First-principles data

NbFe2 (Fd-3m) was studied in PET-OMat-S (machine-learned potential), where its heat of formation equals -0.1 eV per atom. In experiments on NbFe2 (P63/mmc), the formation enthalpy is -14.7 kcal/mol (298 K).

Within GAM, Mg3Zr2TaZn3Sn3 (P-1) (P-1 order with 44% unlike pairs) (remark: doubtful: it includes the strain energy of another functional's geometry) is found to have an energy difference ΔE with respect to the P-1 arrangement having 67% dissimilar-atom pairs of -2.461 meV atom⁻¹.

Within r²SCAN, PtNi7 (P-6m2) is found to have a near-Fermi-level density of states (DOS, window half-width ≈ 0.2 eV) of 1.489 states/eV per atom, a spin polarisation near the Fermi level of -79.69 % and a max. atomic spin moment ms of 0.769 μB.

Nb3Sb2 (R-3m) was studied in GGA-PBEsol, where its near-Fermi-level density of states (DOS, window half-width ≈ 0.2 eV) equals 0.690 states/eV per atom.

CmCl3 (P63/m) was studied in GGA-PBEsol, where its unit-cell parameter a equals 7.340 Å, its unit-cell edge length c equals 4.122 Å, its crystallographic density Dx equals 6.103 g/cm³, its mean NN distance equals 2.826 Å, its shortest bond length from curium to its first coordination sphere equals 2.826 Å and its maximum distance from Cm to its first-shell neighbors equals 2.897 Å.

As2 Ca1 Co1 (P4/nmm) (6 GPa) was studied in BEEF-vdW, where its near-Fermi-level density of states (DOS, window half-width ≈ 0.2 eV) equals 0.787 states/eV per atom.

Br6 In1 Ti1 (R-3) was studied in r²SCAN, where its bulk modulus equals 25 GPa.

Within r²SCAN, Mg1 Ni2 Ru6 Sc3 (R3m) is found to have a heat of formation of -0.3 eV per atom.

Within GGA-PBEsol, CsCl-type BaS is found to have a volume of 27 Å3/atom. Experiment gives BaS (Fm-3m) a volume of 32.58 Å³/atom (diffraction).

C1 Ga1 Ta1 Zr1 (P3m1) was studied in MACE-MPA-0 (machine-learned potential), where its volume equals 16 Å3/atom.

Within MGGAC, Al2 Ga1 Se3 (C2/m) is found to have a conduction-band effective mass of 0.73 mₑ.

Within rev-vdW-DF2, S2 Se2 Te2 Zr3 (P3m1) (P3m1 ordering, 18% unlike pairs) (remark: doubtful: a label or description may not fit the structure that was computed) is found to have an energy difference ΔE with respect to the P3m1 arrangement having 16% dissimilar-atom pairs of -19.79 meV atom⁻¹.

Within HSE06+D3(BJ), Cl8 O1 P1 Sb1 (Pnma) (0.5 GPa) is found to have a volume of 25 Å3/atom. Measurements on Cl8 O1 P1 Sb1 (Pnma) at ambient pressure find a volume of 26.86 Å³/atom (diffraction).

Within HSE, rhombohedral LaCuO3 (-1% uniaxial deformation along [0001]) is found to have a calculated energy band gap of 0.0 eV.

Within r²SCAN, Ca2TeF2 (P-3m1) is found to have a heat of formation of -3.2 eV per atom.

Within GGA-PBEsol, Cd3 Mg3 Se2 Te4 (Cm) is found to have a calculated energy band gap of 1.2 eV.